Computed values

We ran AM05 on monoclinic InBr$_3$ (indium(III) bromide) (space group C2/m, no. 12) (remark: it relaxed far from the starting structure) and found that its a is 6.854 Å, its unit-cell edge length b is 11.871 Å, its c-axis length is 10.478 Å and its unit-cell angle β is 101.46 deg. Experimentally, InBr3 (C2/m) has a = 6.646, b = 11.641, c = 6.633 Å (diffraction, on the paper's own axes).

When tetragonal Sr$_3$Cu$_2$Sc$_2$O$_5$S$_2$ (space group I4/mmm, no. 139) (at the r2SCAN geometry) is calculated with r2SCANh, the calculated smallest direct gap is 3.02 eV. Measurements on it find a band gap of 3.14 eV (undoped).

We ran optB86b-vdW on L12 trinickel aluminide and found that its a is 3.542 Å. In experiments on it, a = 3.589 Å (L1_2, 298 K).

When monoclinic AuTeI (space group P2$_1$/c, no. 14) is calculated with optB88-vdW, the a is 7.266 Å, the unit-cell edge length b is 7.731 Å, the c-axis length is 7.449 Å and the unit-cell angle β is 105.95 deg. In the lab, AuTeI (P21/c) shows a = 7.313, b = 7.624, c = 7.255 Å (crystal structure determination, on the paper's own axes).

When A15 trivanadium silicide is calculated with PBEsol, the a is 4.649 Å. When V3Si (Pm-3n) is measured, a = 4.722 Å (A15).

We ran PBEsol on tetragonal Rh$_2$VSn (space group I4/mmm, no. 139) and found that its total magnetic moment per atom is 0.3 μ_B/atom.

When cubic Fe$_2$MnGa (space group Fm$\bar{3}$m, no. 225) is calculated with r2SCANh, the atomic volume is 13 Å3/atom.

When rock-salt SnTe (space group Fm-3m) is calculated with OFR2 (remark: negative for an imaginary frequency, though too near zero to be told from a real one; without LO-TO splitting), the ω$_{max}$(Γ) is -16 cm-1. Experiment gives SnTe (Fm-3m) a zone-centre TO phonon of 3.2 meV (rock salt, 4 K).